Crystal	Space group	System	Method	Remark	Result	expt.
Cu3Sn	P63/mmc, #194	-	LDA (VWN)	doubtful	near-Fermi-level density of states (DOS, window half-width ≈ 0.2 eV) 0.287 states/eV per atom	-
FeAlGe	P4/nmm, #129	under +4.5% shear between [110] and [001]	HSE06 hybrid DFT	without LO-TO splitting	ω_max(Γ) 378 cm^-1	-
Zr2TiAuN	P4/mmm, #123	same cell size and shape as Zr2VAuN	WC	-	near-Fermi-level density of states (DOS, window half-width ≈ 0.2 eV) 0.824 states/eV per atom; spin polarisation in the vicinity of the Fermi level -8.54 %; maximum local spin moment 0.247 Bohr magnetons	-
Li2RaPbSe4	I-42m, #121	-	rVV10	-	directionally averaged hole effective mass (harmonic mean) 0.773 m_e	-
Al4CS2O2	Cmc21	-	evGW0@r2SCAN	-	theoretical band gap 3.5 eV	-
Ta2NbGe2	P4/mbm	-	PET-OMAD-S (machine-learned potential)	-	G_VRH 89.02 GPa; Young's modulus (Voigt–Reuss–Hill average) 229.9 GPa; c11 283.1 GPa; c12 143.1 GPa; c13 133.8 GPa; c33 267.0 GPa	-
Mg3Hf5ZrIn3	P-1, #2	-	r2SCAN meta-GGA	-	near-Fermi-level density of states (DOS, window half-width ≈ 0.4 eV) 0.767 states/eV per atom; maximum zone-centre vibrational frequency of the computational cell 274.1 cm^-1; energy relative to the composition-weighted average of MgZr2In and MgHf2In in their P4/mmm forms -0.623 meV/atom	-
La2YScO6	R3, #146	-	SG4	doubtful	electron effective mass 0.68 m_e	-
indium orthotantalate	Cmmm, #65	under biaxial strain of +4.5% in the (001) plane	r2SCAN meta-GGA	-	atomic volume 13 Å³/atom	unstrained InTaO4 (P2/c): volume = 11.98 Å³/atom (diffraction)
NaLiCdTiO4	I-4, #82	under biaxial strain of -3% in the (001) plane	CHGNet 0.3.0 (machine-learned potential)	-	atomic volume 14 Å³/atom	-
caesium hexafluoroosmate(V)	R-3m, #166	under +3.6% shear between [1-100] and [11-20]	MACE-MPA-0 (machine-learned potential)	-	wavenumber of the lowest-lying optical phonon at the Brillouin zone centre (negative if imaginary) 29.36 cm^-1	-
Ta2O5	Cmmm	+3% shear strain between [001] and [100]	CHGNet 0.3.0 (machine-learned potential)	-	E_strained − E_unstrained 1.839 meV/atom; shear stress τ 1.389 GPa	-